First-principles data

* HfCo4Ge6 (space group I-42m): DFT-HSE06 near-Fermi-level density of states (DOS, window half-width ≈ 0.4 eV) 0.369 states/eV per atom
* cubic niobium monoxide (NbO) (space group Pm-3m), carbon incorporated on the oxygen sublattice (C_O), 1-in-12 replacement: r²SCAN+D3(BJ)-ATM near-Fermi-level density of states (DOS, window half-width ≈ 0.4 eV) 0.287 states/eV per atom
* cubic Cr2MnTi (space group F-43m): r²SCAN-L near-Fermi-level density of states (DOS, window half-width ≈ 0.4 eV) 0.772 states/eV per atom
* cubic Au3In (space group Pm-3m), neutral gold self-interstitial (Au_i), 32-site supercell: DFT (LDA) near-Fermi-level density of states (DOS, window half-width ≈ 0.4 eV) 0.305 states/eV per atom
* tetragonal CuSi3Sr (space group I4mm), arsenic incorporated on the silicon sublattice (As_Si) (5-fold site), 1-in-27 replacement: vdW-DF2 near-Fermi-level density of states (DOS, window half-width ≈ 0.4 eV) 0.275 states/eV per atom
* hexagonal B6HfZr2 (space group P6/mmm), tantalum incorporated on the zirconium sublattice (Ta_Zr), 1-in-12 replacement: DFT-r2SCAN near-Fermi-level density of states (DOS, window half-width ≈ 0.4 eV) 0.114 states/eV per atom
* monoclinic Ag2Al7CaSr2 (space group C2/m), neutral strontium self-interstitial (Sr_i), 36-site supercell: HSE12s near-Fermi-level density of states (DOS, window half-width ≈ 0.4 eV) 0.333 states/eV per atom
* Hf3VTe8 (space group R-3m): GAM (remark: doubtful) near-Fermi-level density of states (DOS, window half-width ≈ 0.4 eV) 0.578 states/eV per atom, maximum local spin moment 0.000 μB
* orthorhombic AlB4Ti3 (space group Pmmm): r²SCAN+SOC near-Fermi-level density of states (DOS, window half-width ≈ 0.4 eV) 0.417 states/eV per atom
* Ta4MoSi3C8 (space group P3m1), neutral C vacancy (site 4 of 8), 48-atom cell: r²SCAN+SOC near-Fermi-level density of states (DOS, window half-width ≈ 0.4 eV) 0.384 states/eV per atom
* Co2FeSi (space group Fm-3m): BEEF-vdW near-Fermi-level density of states (DOS, window half-width ≈ 0.4 eV) 1.046 states/eV per atom, maximum local spin moment 2.822 μB; vs observed: ordered moment = 2.6 μB (L2_1 full Heusler, for Fe, 300 K, XMCD at L2)
* fcc platinum, molybdenum substitutional (Mo_Pt), 1-in-27 replacement: DFT-HSE06 near-Fermi-level density of states (DOS, window half-width ≈ 0.4 eV) 1.067 states/eV per atom